First-principles data

formula	space group	system	method	remark	mean atomic volume [Å^3/atom]	lab value
CdIn2GeSbAs3	Cm	-	PET-OMat-S (machine-learned potential)	-	29.6	-
K2TeCl4	#139	-	PBE0	-	32.7	-
PdNiSn4	#123	at 4 GPa	HSEsol	-	20.0	-
BaS2	I4/mcm	-	GGA-PBEsol	-	26.5	BaS2 (C2/c): volume = 29.04 Å³/atom (diffraction)
La2Zn3Hg3Si2	#5	-	GGA-PBEsol	-	20.3	-
NbAs	#160	-	MACE-MPA-0 (machine-learned potential)	-	17.7	NbAs (I41md): volume = 17.39 Å³/atom (diffraction)
Ga4Se3S	#186	-	r²SCAN+D3(BJ)	-	23.8	-
Ni4AlGe3	#229	-	PET-OMat-S (machine-learned potential)	-	12.7	-
LaAuGa2	#166	-	GGA-PBEsol	-	21.4	-
Cs3Bi2Br9	P-3m1	-1.5% biaxial strain in the (0001) plane	r²SCAN	-	38.9	unstrained Cs3Bi2Br9 (P-3m1): volume = 38.79 Å³/atom (diffraction)
Lu2C3N6	#155	+1.5% biaxial strain in the (10-10) plane	r²SCAN	-	15.3	unstrained Lu2C3N6 (R32): volume = 15.16 Å³/atom (293 K, diffraction)
Mg4PbSiO8	#156	-	LDA	-	11.2	-
Sr2PdH4	#139	-	LDA	-	13.8	-
CsNdO2	R-3m	at 4 GPa	r²SCAN	-	19.1	CsNdO2 (P63/mmc) at ambient pressure: volume = 20.03 Å³/atom (diffraction)
Zr2PdPtCu2In2	#115	-	HSE06	-	17.2	-
Ni2SnSb	#187	-1.2% biaxial strain in the (0001) plane	AM05	-	16.4	-
Ba2CaB2Te2Se4	#2	-	GGA-PBEsol	-	28.6	-
MnBeZn2O4	#121	-	r²SCAN	-	10.6	-
Ta2NbAu	#123	-	r²SCAN	-	17.8	-
HfTiVSi6	#8	-	PET-OMAD-S (machine-learned potential)	doubtful: it relaxed to a cell whose proportions differ from the given one's by over 8%	14.2	-
HfTiSe2Te2	P3m1	-1% biaxial strain in the (0001) plane	r²SCAN+rVV10	-	26.2	-
LaPd2Ga	R-3m	-	r²SCAN	-	20.7	-
Mg4RhNi	#97	-	r²SCAN	-	17.6	-
Cs2KAc3Te6	C2/m	-	HISS+SOC	-	44.9	-
LiSrP	#187	-	rSCAN	-	22.5	-
Y3Sc2AlN6	#12	-	HSE06	-	12.5	-
TaPd	P4/mmm	-	LDA	-	15.4	-
NbO	#166	-	rev-vdW-DF2	-	10.9	NbO (Pm-3m): volume = 12.44 Å³/atom (diffraction)
Ca2SeTe	R-3m	-	GGA-PBEsol	-	28.1	-
Ac4N2Se2O	#8	-	r²SCAN	-	28.9	-
Mn3Pt2	#123	-1% uniaxial strain along [100]	PET-OMat-S (machine-learned potential)	not the ground state	14.5	-
Ga2AsP	#115	3 + 3 superlattice	PBEsol+D3(BJ)	-	21.2	-